Q: What does PET-OMat-S (machine-learned potential) give for Cd$_4$Cu [I4/mmm, No. 139]?
A: The modulus of rigidity (Hill average) is 6.56 GPa, the polycrystalline Young's modulus (Hill) is 18.88 GPa, the elastic constant C$_{11}$ is 67.68 GPa, the elastic constant C$_{12}$ is 49.23 GPa, the elastic constant C$_{13}$ is 43.40 GPa and the elastic constant C$_{33}$ is 60.59 GPa.

Q: What does r2SCAN meta-GGA give for Ba$_4$Ca$_2$HfO$_8$ [I4/mmm, No. 139]?
A: The conduction-band effective mass is 0.55 m_e.

Task: estimate the TASK result for Ga$_2$Al$_3$N$_5$ [I4/mmm, No. 139] (+2.4% shear deformation between [110] and [001]).
Answer: theoretical E$_g$ 3.32 eV
When Ga2Al3N5 (alloy, P63mc) is measured, the band gap is 5.0 eV (film, 10 K, band-edge photoluminescence peak).

Task: estimate the PBEsol+DMFT result for Pb$_2$Fe$_2$OS$_2$F$_2$ [I4/mmm, No. 139] (at a pressure of 4 GPa).
Answer: theoretical E$_g$ 1.43 eV